Simulation summary

Na3Ba3As2Bi (P-62m, No. 189), at 3 GPa
functional: BEEF-vdW
hole eff. mass (directional harmonic avg.): 0.272 m₀

SnFe3U2 (P63/mmc, No. 194)
functional: PBEsol+SOC
remark: doubtful
N(E) within ~0.4 eV of EF: 1.801 states/eV per atom
largest on-site spin moment: 1.286 μB
magnitude of the largest atomic orbital magnetic moment: 0.526 μB

α-nitrogen (N)
functional: evGW@r2SCAN
computed band gap: 15.30 eV
measured: N2 (Pa-3): optical gap = 8.5 eV (film, 6 K, VUV absorption)

SbS2H (R3m, No. 160)
functional: r2SCAN+D3(BJ)
formation energy: 0.40 eV per atom

In5Te6 (C2/m, No. 12)
functional: DFT (LDA)
remark: doubtful: it includes the strain energy of another functional's geometry
formation energy: -0.29 eV per atom

AlNaSiSe4 (I-4, No. 82), on the lattice of NaAlSiS4
functional: DFT (PBEsol)
electron effective mass m*: 0.36 m₀

wurtzite ZnTe, +2% uniaxial strain along [11-20], other dimensions held
functional: AM05
hole eff. mass (directional harmonic avg.): 0.231 m₀
energy difference ΔE with respect to the unstrained lattice: 2.707 meV atom⁻¹
axial stress under uniaxial loading (tensile positive): 1.555 GPa
measured: unstrained ZnTe (F-43m): hole mass = 0.6 m_e (300 K)

Bi3O4Cl (P4/mmm, No. 123)
functional: DFT (PBEsol)
bulk elastic modulus: 72 GPa

AuPd3Lu (P-1, No. 2)
functional: PET-OMAD-S (machine-learned potential)
formation energy: -0.55 eV per atom

Cd4SSeTe2 (P-4m2, No. 115)
functional: DFT (PBEsol)
Voigt–Reuss–Hill shear modulus: 14.63 GPa
isotropic Young's modulus in the Voigt–Reuss–Hill (VRH) scheme: 39.82 GPa
elastic tensor component C11: 73.32 GPa
elastic tensor component C12: 29.42 GPa
elastic tensor component C13: 41.59 GPa

Au2AgSn (R3m)
functional: DFT (r2SCAN)
remark: doubtful
mean Fermi velocity ⟨vF⟩: 10.46 10⁵ m/s

Ag4YBa (F-43m, No. 216)
functional: DFT (r2SCAN)
formation energy: -0.08 eV per atom

MgVCo4Ga2 (P4/mmm)
functional: DFT (PBEsol)
cell volume per atom: 11.8 Å^3/atom

ilmenite-type TiZnO3 (R-3, No. 148), +0.5% uniaxial strain along [0001]
functional: rigid-ion Morse (force field)
cell volume per atom: 10.4 Å^3/atom

Ga4RhRu5Mn2 (Cm, No. 8)
functional: TASK
remark: not the ground state
N(E) within ~0.4 eV of EF: 0.556 states/eV per atom
spin polarisation of the electronic states near the Fermi level: 38.87 %
largest on-site spin moment: 3.703 μB

Sn4Mn3PdY2 (P-4m2, No. 115)
functional: hybrid DFT (HSE06)
net spin moment: 1.34 μ_B/atom

SnS (P63mc)
functional: MACE-MPA-0 (machine-learned potential)
remark: doubtful
formation energy: -0.30 eV per atom
measured: SnS (Pnma): formation enthalpy = -102 kJ/mol

IrF4 (Fdd2, No. 43), at 2.5 GPa
functional: DFT (r2SCAN)
cell volume per atom: 12.1 Å^3/atom

CoCu15 (P-6m2)
functional: DFT (PBEsol)
remark: doubtful
net spin moment: 0.06 μ_B/atom

B2 AlRh (Pm-3m, No. 221), +1.5% biaxial strain in the (001) plane, other dimensions held
functional: MACE-MPA-0 (machine-learned potential)
energy difference ΔE with respect to the unstrained lattice: 8.266 meV atom⁻¹
average in-plane normal stress (+ tensile, − compressive): 6.242 GPa

LuAgTeSe (P2/m)
functional: DFT (r2SCAN)
average nearest-neighbor distance at the 8-coordinate Lu site: 3.063 Å

SrPdZnAs2 (I-4m2)
functional: PET-MAD-S 1.6 (machine-learned potential)
cell volume per atom: 20.5 Å^3/atom

Sc3GeN (Pm-3m, No. 221), at 3 GPa
functional: DFT (LDA)
cell volume per atom: 15.2 Å^3/atom

C36H32O4 (P-1, No. 2), at 1 GPa
functional: non-SCC DFTB+LJ (tight binding)
computed band gap: 4.48 eV